Sc2MoO5 (C2/m, no. 12) by r²SCAN -> ΔHf -3.14 eV per atom
Pd2HfO5 (R-3m) by r²SCAN -> magnetic moment 0.00 μ_B/atom
xenotime-type ScPO4 by r²SCAN -> atomic volume 10.5 Å^3/atom [experimental value: volume 10.43 Å³/atom (diffraction)]
Cs2NaEuF6 (110) surface (Fm-3m, no. 225) by r2SCAN+rVV10 -> ionisation energy 6.17 eV
BiGaZrO5 (P21/c) by r2SCAN+rVV10 -> magnetic moment 0.00 μ_B/atom
CoAl2Si (P21/c, no. 14) by r²SCAN -> ΔHf -0.30 eV per atom
Sr2HfZn (P4/mmm) by r²SCAN -> magnetic moment 0.03 μ_B/atom
Sr2Al2O5 (Pbca) by r²SCAN -> calculated minimum direct band gap 4.94 eV
TlAgSe (Pnma, no. 62) by r²SCAN -> ρ_calc 8.74 g cm⁻³, decomposition energy ΔEd (compound minus competing phases) -10 meV per atom, atomization energy per atom 2.81 eV per atom [experimental value: density 8.93 g/cm³ (TiNiSi type, X-ray diffraction)]
BaLa2Se4 (I-42d), (100) surface by r²SCAN (remark: may be polar) -> γ_surf 0.78 J/m^2
Nb2VS4 (Pbcm, no. 57) by r2SCAN+rVV10 -> largest atom-resolved magnetic moment 2.09 μB, magnetization 0.00 T, E(lowest non-FM order) − E(FM) -159 meV per magnetic atom
CdSn5Sb2 (I-42m, no. 121) by r2SCAN+rVV10 -> atomic volume 35.2 Å^3/atom
Mn3Co2Ge5 (P21/m, no. 11) by r²SCAN (remark: the magnetic order is undecided) -> largest atom-resolved magnetic moment 3.80 μB, magnetization 0.66 T, abs(P(EF)) 15 %, E(lowest non-FM order) − E(FM) -11 meV per magnetic atom
GaAlGeO5 (P-1, no. 2), nonmagnetic calculation by r2SCAN+U -> ΔHf -2.46 eV per atom
Mn4Rh3Pt (R-3m, no. 166) by r²SCAN -> ρ_calc 10.52 g cm⁻³, decomposition energy ΔEd (compound minus competing phases) -9 meV per atom, atomization energy per atom 4.88 eV per atom, Fermi-level density of states 0.31 per eV per atom
Mn2MoO5 (I41/amd) by r2SCAN+U -> ΔHf -1.95 eV per atom
Zr8CoPd6Au2Pb8 (P-42m) by PBEsol (remark: the magnetic order is undecided) -> largest atom-resolved magnetic moment 0.92 μB, magnetization 0.02 T, abs(P(EF)) 38 %, E(lowest non-FM order) − E(FM) 2 meV per magnetic atom
BaCdAlF7 (Cmce, no. 64) by r²SCAN -> magnetic moment 0.00 μ_B/atom
Hf4CrC5 (I4/m, no. 87) by r²SCAN -> atomic volume 11.9 Å^3/atom
ZnGaTe2I (Cm, no. 8) by r2SCAN+rVV10 -> magnetic moment 0.00 μ_B/atom
PH4Br (P4/nmm, no. 129) by r2SCAN+rVV10 -> ΔHf -0.23 eV per atom [experimental value: formation enthalpy -30.5 kcal/mol (relative to white phosphorus)]
Rh2FeGa (Cmcm) by r²SCAN (remark: the magnetic order is undecided) -> largest atom-resolved magnetic moment 3.40 μB, magnetization 0.94 T, abs(P(EF)) 55 %, E(lowest non-FM order) − E(FM) 3.6 meV per magnetic atom
SbB2O3F3 (P-1) by rev-vdW-DF2 -> magnetic moment 0.00 μ_B/atom
Ta5C3 (R-3m, no. 166) by r²SCAN -> ρ_calc 14.76 g cm⁻³, decomposition energy ΔEd (compound minus competing phases) 127 meV per atom, atomization energy per atom 8.41 eV per atom, Fermi-level density of states 0.50 per eV per atom
TaWC2 (R-3m, no. 166) by r²SCAN -> atomic volume 10.7 Å^3/atom
GaTiN (P4/nmm, no. 129) by r²SCAN -> ρ_calc 5.74 g cm⁻³, decomposition energy ΔEd (compound minus competing phases) 52 meV per atom, atomization energy per atom 5.35 eV per atom, Fermi-level density of states 0.38 per eV per atom
Cu6In (P4/mmm, no. 123) by r²SCAN -> atomic volume 13.6 Å^3/atom
NiScSe (Pnma) by r2SCAN+rVV10 -> ΔHf -0.91 eV per atom
CuMgMnPtSe4 (P-1, no. 2) by r2SCAN+rVV10 -> ρ_calc 6.88 g cm⁻³, decomposition energy ΔEd (compound minus competing phases) 181 meV per atom, atomization energy per atom 3.88 eV per atom, Fermi-level density of states 0.10 per eV per atom
B19 WIr (Pmma, no. 51) by r²SCAN -> ΔHf -0.30 eV per atom
MoCo (Cmme), (111) surface by r²SCAN -> workfunction 4.29 eV
Zn3CoTaN4 (Pm, no. 6) by r²SCAN (remark: the magnetic order is undecided) -> largest atom-resolved magnetic moment 1.85 μB, magnetization 0.20 T, abs(P(EF)) 100 %, E(lowest non-FM order) − E(FM) 0.0 meV per magnetic atom